Formula, Symmetry, System, Method, Remark, Result, experiment
Mn3CoRu9, P1, (01-1) surface, r2SCAN, -, surface energy 2.44 J/m2, -
olivine-type SnMg2S4, -, (100) facet, r2SCAN, -, ionization energy 6.83 eV, -
SnTi3O8, Immm, -, HSE06, -, theoretical least direct gap 3.38 eV, -
Sn2As2Se5, P-3m1, -, HSE06+D3, -, net moment 0.00 μB/atom, -
Nd2MnGaO6, P21/c, -, r2SCAN, 4f moments left out; the magnetic order is undecided, net moment 0.40 μB/atom, "Nd2MnGaO6 (alloy, Pnma): saturation moment per atom = 0.608 μB (5 K, magnetometry in a 5 T field)"
Fe5GeB2, I4/mcm, interstitial cobalt, r2SCAN, with the framework broken, binding energy of one added Co atom -2.00 eV, -
triclinic W2La2O9, -, -, r2SCAN, -, volume 13.5 Å³/atom, "volume = 13.37 Å³/atom (293 K, diffraction)"
Ca2Ga2O5, Ima2, Ni on Ga's site, "the study of a defect (r2SCAN, against HSE06's band edges)", -, "defect's formation energy in mid-gap, under the growth that favours it 0.03 eV; defect's formation energy in mid-gap on its cheapest site, under the growth that favours it 0.03 eV", -
In2GeS, I-42d, -, r2SCAN, -, net moment 0.00 μB/atom, -
In2Mg2Te5, C2, -, r2SCAN+rVV10, -, bulk modulus 27 GPa, -
ZrTi2Co, P4/mmm, -, r2SCAN, -, volume 16.6 Å³/atom, -
Li3Ga2, R-3m, (10-11) surface, r2SCAN, -, work function 2.99 eV, -
V3Ni, Pm-3n, -, r2SCAN+rVV10, -, net moment 0.00 μB/atom, -
Sn16Cd15NiAs24P8, P1, -, r2SCAN+rVV10, -, theoretical band gap 0.23 eV, -
β-GaLiO2, -, -, HSE06, -, theoretical least direct gap 5.09 eV, band gap = 5.6 eV (orthorhombic)
AlIn2N3, Imm2, -, r2SCAN+rVV10, -, net moment 0.00 μB/atom, -
B33 NiHf, -, "(010) facet, no spin", r2SCAN, -, work function 3.97 eV, -
Hf3Cu2Tl2Se8, C2/m, -, r2SCAN, -, volume 24.9 Å³/atom, -
I-MoCu2S4, I-42m, "scheme: MBD-FI, parts: layers", HSE06 without dispersion (on r2SCAN+D4's structures), -, exfoliation energy in HSE06 without a dispersion term -1.3 meV/Å², -
Ag3K3As2, R-3m, -, r2SCAN+rVV10, -, volume 26.9 Å³/atom, volume = 27.64 Å³/atom (diffraction)
Hf3ZrN4, R-3m, -, r2SCAN, -, density 12.11 g/cm³; energy above competing phases 43 meV/atom; cohesive energy 7.39 eV/atom; states at Fermi level 0.29 per eV per atom, -
SrY2Se3, P-3m1, (10-12) surface, r2SCAN, -, work function 2.11 eV, -
In3HgIr, Pm-3m, -, r2SCAN, -, bulk modulus 67 GPa, -
GdNi2Sn2, P4/nmm, -, r2SCAN, -, energy of formation -0.50 eV/atom, -